formula  space group  system  functional  result  measured
WReS2Se2  -  sheet  MS2  density of states within about 0.2 eV of the Fermi level 0.470 states/eV per atom  -
stannite copper manganese tin sulfide  -  +1.5% biaxial strain in the (001) plane, other dimensions held  PBEsol  density of states within about 0.2 eV of the Fermi level 0.155 states/eV per atom; spin polarisation near the Fermi level 26.14 %; largest spin moment on one atom 3.848 μB; mean in-plane stress, positive in tension 2.302 GPa  unstrained Cu2MnSnS4 (I-42m): ordered moment 4.28 μB (single crystal, for Mn, 2 K, single-crystal neutron diffraction)
CSi₇  Amm2  -1% uniaxial strain along [010]  PBE  density of states within about 0.2 eV of the Fermi level 0.089 states/eV per atom  -
B₂NSb  C2/m  -  rev-vdW-DF2  density of states within about 0.2 eV of the Fermi level 0.082 states/eV per atom  -